First-principles data

Crystal, Symmetry, System, Functional, Remark, Result, measured
FeS2Zr6, P-62m, -, DFT (LDA), -, density of states within about 0.4 eV of the Fermi level 0.795 states/eV per atom, -
shandite Rh3S2Sn2, -, "Fe substituting for Rh, 8.33% Fe", DFT-PBEsol, doubtful, density of states within about 0.4 eV of the Fermi level 0.449 states/eV per atom, -
Be2CoMn, Fm-3m, "Ru substituting for Co, 1 in 8", DFT-PBE, -, density of states within about 0.4 eV of the Fermi level 0.464 states/eV per atom; spin polarisation near the Fermi level -29.86 %; net spin moment of the cell 24.67 μB; largest spin moment on one atom 2.716 μB, -
AuSb2, Pa-3, -, DFT-r2SCAN, -, density of states within about 0.4 eV of the Fermi level 0.403 states/eV per atom, -
Co, Fm-3m, -, DFT-PBEsol, -, density of states within about 0.4 eV of the Fermi level 1.131 states/eV per atom; spin polarisation near the Fermi level -63.16 %; largest spin moment on one atom 1.631 μB, "Co (cubic close-packed (fcc), nanocrystalline, Fm-3m): ordered moment = 1.8 μB (film, 21.6 nm, for Co, 300 K, SQUID magnetometry)"
Pt3NiAl6, P3m1, "Cu substituting for Pt (site 2 of 3), 1 in 9", DFT-PBE, -, density of states within about 0.4 eV of the Fermi level 0.214 states/eV per atom, -
Mo2S8TaTi, Pmm2, "neutral Mo-site vacancy (site 2 of 2), 24-atom cell", DFT (LDA), -, density of states within about 0.4 eV of the Fermi level 0.549 states/eV per atom, -
C2TaZr, R-3m, -, DFT-PBE, -, density of states within about 0.4 eV of the Fermi level 0.273 states/eV per atom, -